compound & symmetry & case & method & remark & maximum zone-center phonon frequency (no LO-TO splitting) [cm⁻¹] & measured \\
\hline
CdCl2 & R-3m & +2.4% uniaxial strain along [11-20] & PET-MAD-S 1.6+D3(BJ) (machine-learned potential) & without LO-TO splitting & 233 & - \\
L12 YPt3 & Pm-3m & +1% biaxial strain in the (001) plane & PET-OMAD-S (machine-learned potential) & without LO-TO splitting & 198 & - \\
zinc-blende SZn & - & - & DFT (PBE) & without LO-TO splitting & 260 & highest zone-centre phonon 277.5 cm⁻¹ (16 K, Raman scattering) \\
lanthanum copper sulfide (LaCuS$_{2}$) & R-3m & - & DFT (PBEsol) & without LO-TO splitting & 423 & - \\
Ni3Pb2S2 & R-3m & - & PET-OMAD-S (machine-learned potential) & without LO-TO splitting & 369 & - \\
alpha-Ti & P63/mmc & +1.6% biaxial strain in the (0001) plane, other dimensions held & GFN1-xTB (tight binding) & without LO-TO splitting & 293 & - \\
CNNb$_{3}$ & R3m & - & PET-OMat-S (machine-learned potential) & without LO-TO splitting & 606 & - \\
D022 Al$_{3}$Ti & I4/mmm & at p = 3 GPa & DFT (PBEsol) & without LO-TO splitting & 363 & - \\
ordered Mg$_{0.5}$Zn$_{0.5}$Se & P3m1 & - & PET-OMat-S (machine-learned potential) & without LO-TO splitting & 280 & - \\
calcite-type CMgO$_{3}$ & - & at p = 9 GPa & DFT (PBEsol) & without LO-TO splitting & 1488 & CMgO3 (R-3c) at ambient pressure: highest zone-centre phonon 1446 cm⁻¹ (single crystal, Raman) \\
cubic InP & F-43m & -1% axial strain in the [111] direction & GFN1-xTB (tight binding) & without LO-TO splitting & 337 & unstrained InP (zinc blende (B3), F-43m): highest zone-centre phonon 306.9 cm⁻¹ (confocal micro-Raman) \\
Ti$_{2}$CuAl intermetallic & P4/mmm & - & MACE-MPA-0 (machine-learned potential) & without LO-TO splitting & 302 & - \\
hafnium niobium carbide (HfNbC$_{2}$) & R-3m & with the lattice vectors of HfZrC$_{2}$ & MACE-MPA-0 (machine-learned potential) & without LO-TO splitting & 592 & - \\
L12 ScAl3 & Pm-3m & at 2.5 GPa & PET-MAD-S 1.6 (machine-learned potential) & without LO-TO splitting & 354 & - \\
B1 CZr & - & - & r2SCAN meta-GGA & without LO-TO splitting & 406 & zone-centre TO phonon 13 THz (zone-centre optical mode, TO and LO not distinguished) \\
strontium mercury oxide (SrHgO$_{2}$) & R-3m & with the lattice vectors of BaHgO$_{2}$ & DFT (PBEsol) & without LO-TO splitting & 586 & - \\